DFT results

Compound, Space group, System, Theory, Remark, Volume [Å³ per atom], measured
Bi2TiAlO6, I4/m, at a pressure of 6 GPa, LDA, -, 10.8, -
rammelsbergite (NiAs2), Pnnm, +1.6% biaxial strain in the (001) plane, WC, -, 16.6, unstrained NiAs2 (Pnnm): volume 16.29 Å³/atom (diffraction)
TiSn3S4Se4, P3m1, -, PBE+D3(BJ), -, 23.1, -
Pb3SSeTe, P3m1, -, PBEsol, -, 29.0, -
In, I4/mmm, at a pressure of 4 GPa, PET-OMat-S (machine-learned potential), -, 25.2, In (I4/mmm) at ambient pressure: volume 26.14 Å³/atom (diffraction)
cotunnite-type CaH2, Pnma, -, PBE+D3(BJ), -, 11.3, "volume 12.23 Å³/atom (293 K, diffraction)"
AgAl5S8, F-43m, at a pressure of 12 GPa, PET-OMat-S+D3(BJ) (machine-learned potential), -, 16.4, -
CuGaO2, R3m, -1.5% isotropic strain within the (0001) plane, MACE-MPA-0 (machine-learned potential), -, 12.5, unstrained CuGaO2 (R-3m): volume 11.32 Å³/atom (diffraction)
ScBN2, R32, at a pressure of 12 GPa, LDA, -, 9.8, -
PdCoO2 delafossite, -, uniaxial strain ε = -0.5% along [11-20], PBEsol, -, 10.0, -
Hf3Zr3Al6C10, P-3m1, -, PET-OMAD-S (machine-learned potential), -, 11.9, -
Fe2PtNi, Pmmm, -, EAM (force field), -, 11.8, -
Y2OTe2, P-6m2, uniaxial strain ε = -1% along [0001], SevenNet-0+D3(BJ) (machine-learned potential), -, 26.8, -
HfZrTi2O8, P422, -1.5% uniaxial strain along [110], r2SCAN, -, 10.4, -
Bi4CoAl7O18, P2, -, PBE+U, -, 12.3, -
TaMoN2, P-3m1, +1.6% isotropic strain within the (10-10) plane, LAK, -, 10.9, -
InGaO3, Cm, uniaxial strain ε = +1.5% along [010], PET-OMat-S (machine-learned potential), -, 12.8, unstrained InGaO3 (P63/mmc): volume 11.42 Å³/atom (diffraction)
MoSSe, P-6m2, uniaxial strain ε = -2.4% along [1-100], GFN1-xTB (tight binding), doubtful: it relaxed to a cell whose proportions differ from the given one's by over 8%, 18.7, -
fluorite-type SiO2, Fm-3m, -, PBEsol, -, 7.8, SiO2 (P3221): volume 12.54 Å³/atom (diffraction)
Na2LiSb3S6, P2/m, -, PBE, -, 21.2, -
BaSnHf2O6, P4/mmm, -, r2SCAN, -, 14.1, -
ordered Sr0.5Ca0.5O, R-3m, uniaxial strain ε = -2.4% along [0001], MACE-MPA-0 (machine-learned potential), -, 15.6, -
BaAl2HfO6, I-42m, -, PBEsol, -, 10.7, -
GeSi3, R3m, -1.5% biaxial strain in the (0001) plane, SevenNet-l3i5 (machine-learned potential), -, 20.8, -